Calculated properties

As measured, Li(H2SeO3)(HSeO3) (Pc) has an optical gap of 4.9 eV (single crystal, 293 K, optical absorption edge). AM05 predicts that Li(H2SeO3)(HSeO3) [Pc] has a calculated E_g^dir of 4.48 eV. QSGW with the vertex predicts that tetragonal strontium tungstate (on the r2SCAN structure) has a calculated E_g^dir of 7.77 eV. r2SCANh predicts that Bi₂ZnB₂O₇ (bismuth zinc oxyborate) [Pba2] has a calculated E_g^dir of 3.88 eV. G0W0@r2SCAN gives CsSnI3 [Pnma] (on the r2SCAN+rVV10 structure) (remark: it relaxed far from the starting structure) a calculated E_g^dir of 1.53 eV. r2SCAN0 predicts that Li₃N (lithium nitride) [P6/mmm] (on the r2SCAN structure) has a calculated E_g^dir of 3.16 eV. an optimally tuned hybrid with spin-orbit coupling gives Cs2AgBiCl6 double perovskite [Fm-3m] (on the r2SCAN+rVV10 structure) a calculated E_g^dir of 3.85 eV. As measured, CdSnAs2 (I-42d) has a band gap of 0.26 eV (chalcopyrite). r2SCANh gives chalcopyrite cadmium tin arsenide a calculated E_g^dir of 0.36 eV. G0W0@r2SCAN gives SrZrO₃ (strontium zirconate) [Pnma] (on the r2SCAN structure) a calculated E_g^dir of 5.93 eV. In experiments on AgI (F-43m), the band gap is 2.8 eV (zincblende). HSEsol gives gamma-silver iodide a calculated E_g^dir of 2.35 eV. As measured, CaTa4O11 (P6322) has a band gap of 4.5 eV (optical transmission). PBE0 gives CaTa4O11 [P6322] (on the r2SCAN structure) a calculated E_g^dir of 5.97 eV. r2SCAN0 predicts that NaCeP2Se6 [P21/c] (on the r2SCAN+rVV10 structure) has a calculated E_g^dir of 3.82 eV. hybrid DFT (HSE06) gives orthorhombic cesium lead bromide a calculated E_g^dir of 2.73 eV. r2SCAN+D3 gives Li₂EuGeS₄ [I4̄2m] a calculated E_g^dir of 0.36 eV. In experiments on TlAsS2 (P21/c), the band gap is 1.8 eV (lorandite). LAK predicts that lorandite (TlAsS₂) has a calculated E_g^dir of 2.22 eV. Experiment gives CaZnOS (P63mc) an optical gap of 4.5 eV (the peak of the host exciton's band, not its onset, at 10 K, by luminescence excitation spectroscopy, on a powder). G0W0@PBE gives CaZnOS (calcium zinc oxysulfide) [P6₃mc] (on the r2SCAN structure) a calculated E_g^dir of 4.28 eV. Measurements on Hg3Se2Br2 (C2/m) find a band gap of 2.22 eV (direct). DFT-PBE predicts that Hg₃Se₂Br₂ [C2/m] has a calculated E_g^dir of 1.54 eV. In the lab, CdSc2S4 (Fd-3m) shows a band gap of 2.3 eV (spinel). PBEsol-1/2 gives CdSc2S4 [Fd-3m] (on the r2SCAN structure) a calculated E_g^dir of 2.29 eV. When InBr (Cmcm) is measured, the smallest direct gap is 2.33 eV (2 K, polarised reflection). PBE0 predicts that InBr (indium(I) bromide) [Cmcm] has a calculated E_g^dir of 2.61 eV. DFT (r2SCAN) predicts that Ca2CuO3 [Immm] has a calculated E_g^dir of 1.34 eV. HSEsol gives triclinic copper tungstate a calculated E_g^dir of 3.51 eV. Measurements on AgBiP2Se6 (R-3) find a smallest direct gap of 1.67 eV (20 K, micro-thermoreflectance). LC-ωPBE gives AgBiP₂Se₆ [R3̄] (on the r2SCAN+rVV10 structure) a calculated E_g^dir of 6.26 eV. Measurements on Ag3CuS2 (I41/amd) find a band gap of 1.05 eV (room-temperature tetragonal, powder, 300 K, diffuse reflectance). QSGW gives jalpaite Ag₃CuS₂ (on the r2SCAN structure) a calculated E_g^dir of 1.26 eV. r2SCAN0 predicts that orthorhombic yttrium fluoride has a calculated E_g^dir of 11.64 eV. RPBE predicts that Be2C [Fm-3m] has a calculated E_g^dir of 4.16 eV.